{"formula": "Ag3AuO2", "sg": "R-3m", "xc": "MS1", "volume [Å³/atom]": 18}
{"formula": "Sc2RuIn", "sg": "P4/mmm", "case": "at 1.5 GPa", "xc": "AM05", "volume [Å³/atom]": 19, "experiment": "Sc2RuIn (P4/mmm) at ambient pressure: volume = 19.23 Å³/atom (293 K, diffraction)"}
{"formula": "AuPt₄", "sg": "C2/m, monoclinic", "xc": "LDA", "volume [Å³/atom]": 15}
{"formula": "ordered Al₀.₇₅In₀.₂₅Te", "sg": "I4̄2m, tetragonal", "xc": "PET-OMat-S (machine-learned potential)", "volume [Å³/atom]": 29}
{"formula": "SnIn₄O₈", "sg": "C2/m, monoclinic", "xc": "GGA-PBEsol", "volume [Å³/atom]": 14}
{"formula": "PdAg", "sg": "P-6m2", "xc": "TPSS", "volume [Å³/atom]": 16}
{"formula": "Al₄GaPAs₄", "sg": "Imm2, orthorhombic", "xc": "GFN1-xTB (tight binding)", "volume [Å³/atom]": 22}
{"formula": "Ga₃NiRh₂Zr₃", "sg": "P6̄2m, hexagonal", "xc": "r²SCAN", "volume [Å³/atom]": 16}
{"formula": "Y₂ZnO₄", "sg": "Fd3̄m, cubic", "xc": "optPBE-vdW", "volume [Å³/atom]": 15}
{"formula": "Sr2AuP", "sg": "Fm-3m", "xc": "r²SCAN", "volume [Å³/atom]": 26}
{"formula": "Ba2IrZnN", "sg": "P4/mmm", "xc": "HISS", "volume [Å³/atom]": 25}
{"formula": "InAuPd₄", "sg": "C2/m, monoclinic", "case": "under an applied pressure of 9 GPa", "xc": "TM", "volume [Å³/atom]": 15}
{"formula": "PbHgSe₂", "sg": "P4̄m2, tetragonal", "case": "under biaxial strain of +2% in the (110) plane", "xc": "r²SCAN", "volume [Å³/atom]": 35}
{"formula": "Ca2NBr", "sg": "R3m", "xc": "PET-OMat-S (machine-learned potential)", "volume [Å³/atom]": 21}
{"formula": "AlPt₂", "sg": "Fm3̄m, cubic", "xc": "EAM (force field)", "volume [Å³/atom]": 16}
{"formula": "MoZnN₂", "sg": "P6₃mc, hexagonal", "case": "under biaxial strain of +3% in the (101̄0) plane", "xc": "GGA-PBEsol", "volume [Å³/atom]": 11}